Computed values

## NbSi (F-43m)
r2SCAN results
theoretical energy gap: 0.0 eV

## Au2CuSn3 (R-3c)
MS2 results
theoretical energy gap: 0.0 eV

## MoAsP (P2/c), at the lattice parameters of NbAsP
HSE06 results
theoretical energy gap: 0.0 eV

## AsSb (C2/m)
vdW-DF3-opt1 results
theoretical energy gap: 0.0 eV
observed: AsSb (R3m): band gap = 0 eV (metallic, no gap)